Computed values

PET-OMat-S (machine-learned potential) run on tetragonal RuCuAl3 [I4mm] finished: ΔEf = -0.43 eV/atom
PBEsol run on tetragonal Sr2NiSO6 [I4/m] finished: ΔEf = -1.80 eV/atom
optB86b-vdW run on rhombohedral Na2LiCu3Ge6 [R32] (remark: doubtful: it includes the strain energy of another functional's geometry) finished: ΔEf = 0.13 eV/atom
LDA run on trigonal K2PtF6 [P-3m1] finished: ΔEf = -2.37 eV/atom [experiment: formation enthalpy = -2055 kJ/mol, or -2.367 eV per atom (at 298 K, by solution calorimetry)]
MS2 run on tetragonal Sc2SnTe [I-42d] (remark: doubtful: it includes the strain energy of another functional's geometry) finished: ΔEf = -0.35 eV/atom
PET-OMat-S+D3(BJ) (machine-learned potential) run on orthorhombic NaGaSe2 [Ibam] finished: ΔEf = -0.87 eV/atom
vdW-DF-C09 run on monoclinic Cs2RbTl3I6 [C2/m] (remark: doubtful: it includes the strain energy of another functional's geometry) finished: ΔEf = -1.48 eV/atom
SevenNet-l3i5 (machine-learned potential) run on Rb3NbO4 [I-42m] finished: ΔEf = -2.11 eV/atom
HSE06 run on rhombohedral Ta6Pt7 [R-3m] finished: ΔEf = -0.55 eV/atom
MACE-MPA-0 (machine-learned potential) run on orthorhombic MgIn2O4 [Cmce] finished: ΔEf = -1.90 eV/atom
PET-MAD-S 1.6 (machine-learned potential) run on monoclinic La2C2N4ClF [Pm] finished: ΔEf = -1.68 eV/atom
BLYP run on TaPtCoZn [F-43m] (remark: not the ground state; doubtful: it includes the strain energy of another functional's geometry) finished: ΔEf = -0.25 eV/atom
PET-OMat-S (machine-learned potential) run on orthorhombic CoRhAg14 [Cmmm] finished: ΔEf = 0.12 eV/atom
PBEsol run on orthorhombic FeCoSe3 [Cmc2_1] finished: ΔEf = -0.37 eV/atom
PET-OMAD-S (machine-learned potential) run on monoclinic Ta3AgAu [Cm] finished: ΔEf = -0.03 eV/atom
r2SCAN run on monoclinic Y3ScGeBiTe2 [Pm] finished: ΔEf = -1.33 eV/atom